Calculated properties

Compound & Symmetry & System & Functional & Remark & Result & experimental value \\
\hline
Ti₁₂PtIn₃ & P4/mmm, No. 123 & Pt_In× center (site 2 of 2), periodic cell with 32 atoms & DFT-PBEsol & - & density of states within about 0.4 eV of the Fermi energy 1.390 states/eV per atom & - \\
Ca₂Ir₃O₈ & R3̄m, No. 166 & Caᵢ× center, periodic cell with 26 atoms & DFT-r2SCAN & - & largest displacement of a host atom 0.393 Å & - \\
SmScO3 & Pnma & (100) surface, 8.6 Å film & HLE16 & - & magnetic moment per atom 1.00 μ_B/atom & - \\
CsLiTeBr4Cl2 & C2 & - & DFT-PBEsol & - & E_form -1.19 eV atom⁻¹ & - \\
TiSnS₂Se₂(110) surface & Imm2, No. 44 & 5.1 Å thick film & DFT-r2SCAN & - & surface energy per unit area 0.33 J/m^2 & - \\
TiSi7C8 & P3m1 & N substituting for C (site 4 of 8), 12.5% N & B3PW91 & doubtful & M_tot per cell 0.040 μB; maximum spin magnetic moment on a single atom 0.034 μB & - \\
Fe₂Ge & I4/mmm, No. 139 & - & DFT-PBEsol & - & magnetic moment per atom 1.46 μ_B/atom & - \\
Sn₂Ge₃SeTe₄ & R3m, No. 160 & - & DFT-PBEsol & - & calculated smallest direct gap 0.347 eV & - \\
TaWN(112̄0) surface & P3m1, No. 156 & 7.6 Å thick film & TM & - & density of states within about 0.2 eV of the Fermi energy 0.638 states/eV per atom & - \\
L12 PdCu₃ & Pm3̄m, No. 221 & Bi_Pd center, site fraction 1/8 & DFT-r2SCAN & - & energy of substitution 1.53 eV & - \\
SrAl₂S₂Se₂ & Cccm, No. 66 & - & PET-OMAD-S+D3(BJ) (machine-learned potential) & - & θD^el 303.8 K & - \\
ZrPbO₄(110) surface & I4₁/a, No. 88 & 5.5 Å thick film & DFT-HSE06 & - & calculated Eg 2.06 eV & - \\
SrScPt2In & I-4m2 & Zr substituting for Sc, 1 in 5 & TM & doubtful: it includes the strain energy of another functional's geometry & energy of substitution 0.43 eV & - \\
Y3Pd12In & P4/mmm & Ta substituting for Y (site 2 of 2), 1 in 6 & DFT-r2SCAN & - & energy of substitution 1.12 eV & - \\
GaB₄P₄Sb & I4̄, No. 82 & Si_P center, site fraction 1/16 & MACE-MPA-0 (machine-learned potential) & - & energy of substitution 0.68 eV & - \\
Ca2BN & C2/m & - & r2SCAN+D4 & - & density of states within about 0.4 eV of the Fermi energy 0.301 states/eV per atom & - \\
InSiTe₃ & P3̄1m, No. 162 & Sr_In center, 25% Sr doping & r2SCAN+D3(BJ) & - & calculated largest Eg near the Fermi energy 0.763 eV; calculated HOMO-LUMO gap 0.000 eV & - \\
Pd₆Al₅(001) surface & Immm, No. 71 & 6.4 Å thick film & DFT-r2SCAN & - & surface energy per unit area 1.35 J/m^2 & - \\
Mg6InAl & P4/mmm & Mn substituting for Mg (next to 4 In and 8 Mg), 1 in 24 & DFT-r2SCAN & - & density of states within about 0.4 eV of the Fermi energy 0.402 states/eV per atom; spin polarization around the Fermi energy -3.88 %; maximum spin magnetic moment on a single atom 4.225 μB & - \\
beta-beryllium oxide & - & Ru_Be center, site fraction 1/16 & MS0 & doubtful: it includes the strain energy of another functional's geometry & energy of substitution 9.61 eV & - \\
InPd₄Sb₃(010) surface & Imm2, No. 44 & 11.2 Å thick film & MS-B86bl & - & calculated Eg 0.00 eV & - \\
hexagonal WO3 & P6/mmm & Pt substituting for W, 16.7% Pt & CAM-B3LYP & - & M_tot per cell 2 μB & - \\
SrCeI₄ & C2/c, No. 15 & - & DFT-PBEsol & - & a-axis lattice constant 10.06 Å; length of lattice vector b 14.58 Å; c lattice constant 7.355 Å; density 5.483 g/cm^3; mean nearest-neighbour (NN) spacing 3.277 Å; lattice parameter β (conventional cell) 124.4 ° & b = 14.783 Å (single crystal, single-crystal X-ray diffraction, on the paper's own axes) \\
dipotassium diselenide (KSe) & P6̄2m, No. 189 & Cs_K center (site 1 of 2), site fraction 1/18 & DFT-HSE06 & doubtful: it includes the strain energy of another functional's geometry & energy of substitution 0.16 eV & - \\